Computed values

Crystal & Symmetry & System & Method & Remark & Result & experiment \\
\hline
ordered Mg$_{0.5}$Zn$_{0.5}$Te & P3m1 & under biaxial strain of +2.4% in the (0001) plane & PBE+D3 & - & direction-averaged hole mass m$_h$ (harmonic mean) 0.308 mₑ; strain energy E$_s$ 8.180 meV atom⁻¹; avg. in-plane stress (+ = tension) 1.746 GPa & - \\
CdGa$_2$S$_4$ & Fd-3m & - & r2SCAN & - & direction-averaged hole mass m$_h$ (harmonic mean) 0.697 mₑ & CdGa2S4 (I-4): hole mass 0.59 m_e (single crystal, 10 K, analysis of measured exciton spectra) \\
ZnSnS$_3$ & P3m1 & initial symmetry P3m1 & PBE+D3(BJ) & - & direction-averaged hole mass m$_h$ (harmonic mean) 0.407 mₑ; Hill shear modulus 17.86 GPa; polycrystalline Young's modulus (Hill) 44.19 GPa; C11 101.2 GPa; C12 20.71 GPa & - \\
WMoS$_2$Se$_2$ & Pm & under biaxial strain of -4.5% in the (001) plane & LDA & - & direction-averaged hole mass m$_h$ (harmonic mean) 1.140 mₑ & - \\
wurtz-stannite MgCu$_2$SiSe$_4$ & - & -4.5% [100] uniaxial strain, lateral dimensions fixed & r2SCAN & - & direction-averaged hole mass m$_h$ (harmonic mean) 0.547 mₑ; strain energy E$_s$ 15.33 meV atom⁻¹; uniaxial stress (tension positive) -4.982 GPa & - \\
ZrSi$_4$C$_5$ & P3m1 & - & GFN1-xTB (tight binding) & doubtful & direction-averaged hole mass m$_h$ (harmonic mean) 2.025 mₑ & - \\
cubic BaTiO3 & Pm-3m & -1.2% uniaxial strain along [110] & r2SCAN & doubtful & direction-averaged hole mass m$_h$ (harmonic mean) 1.184 mₑ & - \\
TiO$_2$ & Fm-3m & with the lattice vectors of ZrO$_2$ & LDA & - & direction-averaged hole mass m$_h$ (harmonic mean) 0.571 mₑ & unstrained TiO2 (anatase, I41/amd): hole mass 0.8 m_e (298 K) \\
Ba4HfZr3O12 & Im-3m & - & LDA & doubtful & direction-averaged hole mass m$_h$ (harmonic mean) 1.148 mₑ & - \\
InAlO$_3$ & P6$_3$/mmc & under biaxial strain of -1.5% in the (0001) plane & r2SCAN & - & direction-averaged hole mass m$_h$ (harmonic mean) 1.595 mₑ; strain energy E$_s$ 5.982 meV atom⁻¹; avg. in-plane stress (+ = tension) -5.668 GPa & - \\
MgCdZn$_2$O$_4$ & P3m1 & +2% [11-20] uniaxial strain, lateral dimensions fixed & PBE & - & direction-averaged hole mass m$_h$ (harmonic mean) 0.648 mₑ; strain energy E$_s$ 2.350 meV atom⁻¹; uniaxial stress (tension positive) 3.048 GPa & - \\
Ga2Al2P3As & Pm & - & LDA & - & direction-averaged hole mass m$_h$ (harmonic mean) 0.213 mₑ & - \\
ordered W$_{0.75}$Mo$_{0.25}$O$_3$ & P4mm & under an applied pressure of 12 GPa & PBE & doubtful & direction-averaged hole mass m$_h$ (harmonic mean) 1.595 mₑ & - \\
MnZnTe2 & P-4m2 & +0.75% biaxial strain in the (001) plane & PBEsol & doubtful & direction-averaged hole mass m$_h$ (harmonic mean) 0.825 mₑ & - \\
Cs$_2$Sn$_2$Cl$_3$Br$_3$ & Pmm2 & ε$_{biax}$ = +2.4% in the (001) plane, all other strains zero & MS2 & - & direction-averaged hole mass m$_h$ (harmonic mean) 0.176 mₑ & - \\
K$_2$CaH$_2$Cl$_2$ & P4/mmm & - & r2SCAN+D3(BJ) & - & direction-averaged hole mass m$_h$ (harmonic mean) 1.747 mₑ & - \\
Pb$_2$ZrTiO$_6$ & P4/mmm & - & mBJ & - & direction-averaged hole mass m$_h$ (harmonic mean) 0.573 mₑ & - \\
CsO3Br & R3m & - & PBE & - & direction-averaged hole mass m$_h$ (harmonic mean) 2.954 mₑ & - \\
10H-SiC & P3m1 & - & GFN1-xTB (tight binding) & - & direction-averaged hole mass m$_h$ (harmonic mean) 1.032 mₑ & SiC (phase not stated): hole mass 1 m_e (mean value) \\
Zr$_3$SiO$_8$ & Pmmm & - & LAK & - & direction-averaged hole mass m$_h$ (harmonic mean) 1.142 mₑ & - \\
ordered Ge$_{0.25}$Si$_{0.75}$O$_2$ & Immm & - & PBEsol & - & direction-averaged hole mass m$_h$ (harmonic mean) 1.239 mₑ & - \\
cubic perovskite PbSnO$_3$ & Pm-3m & - & r2SCAN & doubtful & direction-averaged hole mass m$_h$ (harmonic mean) 1.427 mₑ & - \\
TiWO$_5$ & C2 & with the lattice vectors of HfWO$_5$ & r2SCAN & - & direction-averaged hole mass m$_h$ (harmonic mean) 2.450 mₑ & - \\
Na2WO4 & Fd-3m & +1.6% biaxial strain in the (001) plane & PBE & - & direction-averaged hole mass m$_h$ (harmonic mean) 4.445 mₑ; strain energy E$_s$ 1.939 meV atom⁻¹; avg. in-plane stress (+ = tension) 1.453 GPa & - \\